First-principles data

We ran HSE06 on orthorhombic Hg2 Mg1 Te5 Zn2 (#20) and found that its unit-cell parameter a is 6.379 Å, its lattice constant b is 31.86 Å, its unit-cell edge length c is 6.378 Å, its volumetric mass density is 6.120 g/cm^3 and its ⟨dNN⟩ is 2.730 Å. When SiGe7 (P-4m2) (at 3 GPa) is calculated with r2SCAN, the unit-cell parameter a is 3.943 Å, the unit-cell edge length c is 11.13 Å, the volumetric mass density is 5.151 g/cm^3, the ⟨dNN⟩ is 2.407 Å, the minimum first-shell distance around Ge is 2.386 Å and the maximum distance from Ge to its first-shell neighbors is 2.424 Å. When Al3 Zr2 (Fdd2) is measured, a = 9.601, b = 13.906, c = 5.574 Å (on the paper's own axes). When unstrained Al3 Zr2 (Fdd2) is measured, the density is 4.7 g/cm³ (X-ray density). When orthorhombic Al3 Zr2 (#43) (-1% (001) biaxial strain) is calculated with r2SCAN, the unit-cell parameter a is 9.489 Å, the lattice constant b is 13.80 Å, the unit-cell edge length c is 5.597 Å, the volumetric mass density is 4.773 g/cm^3, the ⟨dNN⟩ is 2.718 Å and the minimum first-shell distance around Al is 2.621 Å. When tetragonal Mo8 Nb1 Ta1 (#83) is calculated with r2SCAN, the unit-cell parameter a is 7.121 Å, the unit-cell edge length c is 3.174 Å, the volumetric mass density is 10.74 g/cm^3, the ⟨dNN⟩ is 2.741 Å, the minimum first-shell distance around Ta is 2.775 Å and the maximum distance from Ta to its first-shell neighbors is 2.775 Å. We ran r2SCAN on tetragonal Al1 Cu2 Ga5 Ir2 Ni2 (#107) and found that its unit-cell parameter a is 4.237 Å, its unit-cell edge length c is 17.35 Å, its volumetric mass density is 10.71 g/cm^3, its ⟨dNN⟩ is 2.542 Å, its minimum first-shell distance around Ni is 2.498 Å and its maximum distance from Ni to its first-shell neighbors is 2.996 Å. We ran r2SCAN on trigonal Al2 As1 B1 P2 (#156) and found that its unit-cell parameter a is 3.694 Å, its unit-cell edge length c is 18.58 Å, its volumetric mass density is 3.050 g/cm^3 and its ⟨dNN⟩ is 2.192 Å. We ran r2SCAN on trigonal Hf1 Ni1 (#157) and found that its unit-cell parameter a is 7.619 Å, its unit-cell edge length c is 5.626 Å, its volumetric mass density is 12.53 g/cm^3, its ⟨dNN⟩ is 2.601 Å and its shortest Ni nearest-neighbor distance is 2.515 Å. When rhombohedral N5 Si1 Zr4 (#166) (under 4 GPa) is calculated with r2SCAN, the unit-cell parameter a is 3.089 Å, the unit-cell edge length c is 40.22 Å, the volumetric mass density is 6.942 g/cm^3, the ⟨dNN⟩ is 2.170 Å, the minimum first-shell distance around N is 2.032 Å and the maximum distance from N to its first-shell neighbors is 2.259 Å. When Ni3S4 (cubic, Fd-3m) at ambient pressure is measured, the density is 4.77 g/cm³ (298 K). When Ni3S4 (spinel, Fd-3m) at ambient pressure is measured, a = 9.489 Å. We ran r2SCAN on Ni3S4 (Fd-3m) (at 4 GPa) and found that its unit-cell parameter a is 9.295 Å, its volumetric mass density is 5.034 g/cm^3, its ⟨dNN⟩ is 2.173 Å, its minimum first-shell distance around S is 2.141 Å, its maximum distance from S to its first-shell neighbors is 2.252 Å and its relative change in volume ΔV/V0 is -2.895 %. When cubic Cr1 Ga1 (#221) (-1.6% [111] uniaxial strain) is calculated with PBEsol, the unit-cell parameter a is 3.008 Å, the volumetric mass density is 7.432 g/cm^3, the ⟨dNN⟩ is 2.571 Å, the minimum first-shell distance around Cr is 2.571 Å, the maximum distance from Cr to its first-shell neighbors is 2.616 Å and the strain averaged over the two transverse directions is 0.346 %. We ran r2SCAN+D3(BJ) on monoclinic Br4 K1 O1 Os1 (#12) and found that its unit-cell parameter a is 13.02 Å, its lattice constant b is 3.704 Å, its unit-cell edge length c is 7.691 Å, its volumetric mass density is 5.317 g/cm^3, its ⟨dNN⟩ is 2.431 Å and its β angle of the conventional unit cell is 107.9 °. When monoclinic Ag1 Cs1 S3 (#15) (-1% (001) biaxial strain) is calculated with HSE06, the unit-cell parameter a is 6.157 Å, the lattice constant b is 13.63 Å, the unit-cell edge length c is 7.784 Å, the volumetric mass density is 3.679 g/cm^3, the ⟨dNN⟩ is 2.428 Å and the minimum first-shell distance around Ag is 2.369 Å.